wurtzite AlN [P63mc], neutral Al vacancy, 36-atom cell, Al-rich
functional: DFT (PBE)
formation energy: 9.09 eV

HfGe2Si3N8 [#6]
functional: PET-MAD-S 1.6 (machine-learned potential)
formation energy: -0.89 eV per atom

rutile germanium dioxide (100), 6.6 Å slab
functional: revPBE+D3(BJ)
electron affinity: 5.96 eV

InGa2SbAs2 [#156], cadmium on the gallium site (CdGa) (next to 1 As and 3 Sb), doped with 12.5% cadmium
functional: DFT (PBE)
density of states within about 0.4 eV of the Fermi level: 0.120 states/eV per atom

CrMo3C2N2 [#164], oxygen on the nitrogen site (ON), site fraction 1/8
functional: DFT (r2SCAN)
remark: doubtful
substitution energy: -1.34 eV

W3MoB8 [#156], oxygen on the boron site (OB) (site 6 of 8), doped with 3.12% oxygen
functional: DFT (PBE)
density of states within about 0.4 eV of the Fermi level: 0.307 states/eV per atom

chromium(II,III) fluoride (Cr2F5) [#15]
functional: DFT (r2SCAN)
largest spin moment on one atom: 3.041 μB
experimental value: ordered moment 3.59 μB (for Cr, the larger of two sites', assigned to Cr²⁺, at 2 K, by neutron diffraction, on a powder)

BiSeCl [Pnma], (001) surface, 15.0 Å film
functional: PET-OMat-S (machine-learned potential)
surface energy: 0.07 J/m²

Nb2MoCN2 [P-6m2], (11-20) surface, 5.9 Å film
functional: rev-vdW-DF2
work function: 4.34 eV

Sn3SiGe5C9 [#157]
functional: DFT (PBEsol)
density: 6.028 g/cm³
mean distance to the nearest neighbour: 1.984 Å
lattice constant a: 5.766 Å
lattice constant c: 8.185 Å
mean distance from Si to its 4 nearest neighbours: 1.933 Å
mean distance from Ge to its 4 nearest neighbours: 2.021 Å

CoAuSe4 (010) [#14], 12.0 Å slab
functional: DFT (PBE)
density of states within about 0.2 eV of the Fermi level: 0.571 states/eV per atom
spin polarisation near the Fermi level: -1.82 %
largest spin moment on one atom: 0.911 μB

Na2Li2TeSe (11-20) [#160], 11.8 Å slab
functional: PBEsol+D3(BJ)
ionization energy: 4.60 eV

silver indium sulfide (AgInS2) [#43], -1% biaxial strain in the (110) plane
functional: DFT (PBEsol)
lattice constant a: 8.122 Å
lattice constant b: 8.294 Å
lattice constant c: 11.23 Å

cesium superoxide (CsO2) [#139], neutral carbon in an interstitial position (C_i), in-plane strain: -2% biaxial, plane: (001), cell size: 24 atoms, μ_Cs at the Cs-rich limit
functional: DFT (LDA)
remark: doubtful: it includes the strain energy of another functional's geometry
formation energy: -4.63 eV

Pb4S2SeTe [#8], arsenic on the sulfur site (AsS) (site 2 of 2), doped with 25% arsenic
functional: DFT (PBE)
lattice constant a: 14.63 Å
lattice constant b: 4.342 Å
mean distance from the doped site to its 6 nearest neighbours: 3.019 Å

ZnPb3O4 [#99], indium on the lead site (InPb) (site 3 of 3), doped with 16.7% indium
functional: PBE+D3(BJ)
lattice constant a: 4.012 Å
lattice constant c: 8.955 Å
mean distance from the doped site to its 4 nearest neighbours: 2.215 Å
change in volume per atom: -1.905 %

calcium chloride (CaCl2) [#225]
functional: DFT (PBEsol)
formation energy: -2.44 eV per atom
experimental value: CaCl2 (Pnnm): formation enthalpy -190 kcal/mol

t-hafnium oxide, yttrium on the hafnium site (YHf), site fraction 1/8
functional: DFT (PBEsol)
net spin moment of the cell: 0.986 μB
largest spin moment on one atom: 0.067 μB

HfZrGe2S2 [P4mm], Br substituting for S (next to 4 Hf and 1 Zr), 1 in 8
functional: DFT (r2SCAN)
lattice constant a: 3.651 Å
lattice constant c: 8.033 Å
mean distance from the doped site to its 5 nearest neighbours: 2.837 Å
change in volume per atom: 1.807 %

SiGeO4 [#115], neutral oxygen monovacancy (VO) (next to 2 Ge), 24 atoms per supercell, pure elements as reference
functional: SevenNet-0 (machine-learned potential)
remark: doubtful: it includes the strain energy of another functional's geometry
formation energy: 3.29 eV

wurtzite-derived magnesium germanium nitride (100), 5.5 Å slab
functional: PBE+D3
ionization energy: 4.90 eV

SnGeO4 (010) [#65], 6.6 Å slab
functional: DFT (PBE)
remark: doubtful: it includes the strain energy of another functional's geometry
surface energy: 0.73 J/m²

Pd2AgSn2 (11-20) [#156], 4.4 Å slab
functional: DFT (r2SCAN)
calculated band gap: 0.00 eV

2H-SiGe (10-10), H-terminated 6.8 Å slab
functional: HSE06@PBE
calculated band gap: 1.71 eV
experimental value: Si0.5Ge0.5 (alloy, amorphous): optical gap 1.45 eV (film, hydrogenated a-Si,Ge:H, about 50 at.% Ge, glow discharge, Tauc plot)